Simulation summary

When Mg4PbSeTe4 (space group R3m, No. 160) is calculated with DFT (r2SCAN), the computed smallest valence-to-conduction band gap at the same k-point is 1.858 eV.
When W2SiGe (space group Pmmm, No. 47) is calculated with PET-OMat-S (machine-learned potential), the lowest zone-centre optic mode frequency (negative when imaginary) is -130.4 cm-1.
We ran MACE-MPA-0 (machine-learned potential) on TaTiO4 (space group I-4m2, No. 119) (uniaxial strain ∥ [100]: -1%) and found that its atomic volume is 12.5 Å^3/atom.
We ran hybrid DFT (HSE06) on NbBiLi2O6 (space group R3, No. 146) and found that its computed E_gap is 2.75 eV.
When FeNi3 (space group I4/mmm, No. 139) (uniaxial strain ∥ [110]: +1.5%) is calculated with DFT (PBE), the electronic density of states near the Fermi level (within about 0.2 eV) is 1.020 states/eV per atom, the average vF is 2.377 10⁵ m/s, the spin polarisation near the Fermi level is -68.51 %, the largest single-site spin moment (m_max) is 2.834 μ_B, the ΔE vs. the undeformed cell is 1.768 meV atom⁻¹ and the stress along the uniaxial loading direction (positive for tension) is 3.494 GPa. When unstrained Fe0.25Ni0.75 (Pm-3m) is measured, the ordered moment is 3.1 μB (single crystal, for Fe, 300 K, atomically ordered, neutron scattering).
When ZrGe3O8 (space group C222, No. 21) (at the lattice parameters of ZrTi3O8) is calculated with DFT (PBE), the computed E_gap is 1.88 eV.
When r-BN (space group R3m) is calculated with GW (G₀W₀@PBE), the computed smallest valence-to-conduction band gap at the same k-point is 6.369 eV. In experiments on BN (hexagonal (layered), P63/mmc), the smallest direct gap is 6.42 eV (film, 300 K, photocurrent excitation spectroscopy).
When α-Ta2C ((0001)-plane biaxial strain: -1%) is calculated with DFT (PBEsol), the atomic volume is 13.4 Å^3/atom. Measurements on unstrained Ta2C (P-3m1) find a volume of 13.77 Å³/atom (293 K, diffraction).
When Li3SeS2 (space group P4/mmm, No. 123) is calculated with DFT (PBE), the density ρ is 2.849 g cm⁻³, the average nearest-neighbor distance is 2.685 Å, the cell length a is 2.948 Å, the lattice parameter c is 10.99 Å and the ⟨d⟩ from the Li site to its 12 NNs is 2.837 Å.
When Ba2Bi (space group I4/mmm) (-1% biaxial strain in the (001) plane) is calculated with DFT (PBE), the perpendicular strain ε⊥ along the (001) normal is 0.461 %.
When Sb2O3 (space group Fd-3m, No. 227) is calculated with CHGNet 0.3.0+D3(BJ) (machine-learned potential), the atomic volume is 16.2 Å^3/atom. In the lab, Sb2O3 (Fd-3m) shows a volume of 17.17 Å³/atom (diffraction).
When InBAs2 (space group R3m, No. 160) is calculated with DFT (PBE), the enthalpy of formation is 0.27 eV/atom.
When NiPd2PtGe4 (space group Pm, No. 6) (-4.5% (001) biaxial strain, out-of-plane dimension fixed) is calculated with DFT (PBE), the computed E_gap is 0.00 eV.
When ZnPb3S3Se (space group Pm, No. 6) is calculated with PET-MAD-S 1.6+D3(BJ) (machine-learned potential), the atomic volume is 30.3 Å^3/atom.
We ran DFT (PBE) on Sn6Ge3Si (space group R3m) and found that its atomic volume is 31.1 Å^3/atom.
We ran DFT (PBEsol) on Al3Ti (space group Pmm2, No. 25) and found that its atomic volume is 15.9 Å^3/atom.
When purple plague (Al2Au) is calculated with DFT (r2SCAN), the lowest zone-centre optic mode frequency (negative when imaginary) is 231.2 cm-1.
We ran PET-MAD-S 1.6 (machine-learned potential) on HgAg2GeS4 (space group I-4, No. 82) and found that its G_Hill is 13.46 GPa, its Hill-averaged Young's modulus is 37.32 GPa, its elastic stiffness constant C11 is 66.27 GPa, its elastic stiffness constant C12 is 51.03 GPa, its elastic stiffness constant C13 is 48.71 GPa and its elastic stiffness constant C33 is 62.11 GPa.
When Zr2HfN3 (space group P2_1/m, No. 11) is calculated with DFT (PBE), the electronic density of states near the Fermi level (within about 0.4 eV) is 0.321 states/eV per atom and the energy relative to the P2/m ordering is -2.693 meV atom⁻¹.
When Ga2TeSe (space group R3m, No. 160) ((0001)-plane biaxial strain: -1.2%) is calculated with r2SCAN+D3(BJ), the cell length a is 3.874 Å, the lattice parameter c is 24.90 Å, the density ρ is 5.326 g cm⁻³, the average nearest-neighbor distance is 2.488 Å, the minimum first-shell distance around Se is 2.497 Å and the maximum first-shell Se–neighbour separation r_max is 2.497 Å.
We ran DFT (PBE) on Na3SbSeS3 (space group R3m, No. 160) ((0001)-plane biaxial strain: -0.75%) and found that its atomic volume is 24.6 Å^3/atom.
When Ru3VZr2Si3 (space group Amm2, No. 38) is calculated with DFT (PBEsol), the electronic density of states near the Fermi level (within about 0.2 eV) is 0.652 states/eV per atom, the spin polarisation near the Fermi level is 9.33 % and the largest single-site spin moment (m_max) is 0.678 μ_B.
When MgHgW2O8 (space group P2) is calculated with DFT (PBE), the density ρ is 7.966 g cm⁻³, the average nearest-neighbor distance is 1.914 Å, the cell length a is 4.961 Å, the lattice parameter b is 5.935 Å, the lattice parameter c is 5.103 Å and the lattice angle β of the conventional cell is 91.38 degrees.
When ZnScInO4 (space group R3m, No. 160) is calculated with MACE-MPA-0+D3(BJ) (machine-learned potential), the G_Hill is 49.05 GPa, the Hill-averaged Young's modulus is 131.7 GPa, the elastic stiffness constant C11 is 225.1 GPa, the elastic stiffness constant C12 is 138.8 GPa, the elastic stiffness constant C13 is 83.66 GPa and the elastic stiffness constant C33 is 201.9 GPa.
When Mg3S2Te (space group P3m1, No. 156) is calculated with PET-OMAD-S (machine-learned potential), the G_Hill is 15.00 GPa, the Hill-averaged Young's modulus is 40.65 GPa, the elastic stiffness constant C11 is 71.29 GPa, the elastic stiffness constant C12 is 37.23 GPa, the elastic stiffness constant C13 is 31.18 GPa and the elastic stiffness constant C33 is 78.39 GPa.
When ReW2TaS8 (space group P-6m2, No. 187) is calculated with DFT (LDA), the electronic density of states near the Fermi level (within about 0.4 eV) is 0.386 states/eV per atom and the largest single-site spin moment (m_max) is 0.006 μ_B.
We ran SevenNet-l3i5 (machine-learned potential) on ZrGeO4 (space group P2_1/m, No. 11) (remark: without LO-TO splitting) and found that its highest-frequency Γ mode without LO–TO splitting is 831 cm-1. In the lab, ZrGeO4 (I41/a) shows a highest zone-centre phonon of 802 cm⁻¹ (powder, Raman spectroscopy).
We ran DFT (r2SCAN) on TiHf3O8 (space group I-42m, No. 121) (uniaxial strain ∥ [110]: -2.4%) and found that its cell length a is 4.996 Å, its lattice parameter c is 10.36 Å, its density ρ is 9.143 g cm⁻³, its average nearest-neighbor distance is 1.968 Å, its minimum first-shell distance around O is 1.840 Å and its maximum first-shell O–neighbour separation r_max is 2.242 Å.
We ran DFT (LDA) on CoMn2AuO4 (space group Pmmm, No. 47) and found that its density ρ is 8.764 g cm⁻³, its average nearest-neighbor distance is 1.982 Å, its cell length a is 2.914 Å, its lattice parameter b is 4.043 Å, its lattice parameter c is 6.911 Å and its ⟨d⟩ from the Co site to its 6 NNs is 1.935 Å.
When MnCl2 (space group Fm-3m, No. 225) is calculated with DFT (LDA) (remark: not the ground state), the atomic volume is 19.5 Å^3/atom.
When In2ScYN4 (space group P2/m, No. 10) is calculated with DFT (LDA), the B0 is 196 GPa.
When Sr2GaTaO6 (space group P4/mcc) is calculated with hybrid DFT (HSE06), the computed E_gap is 4.72 eV.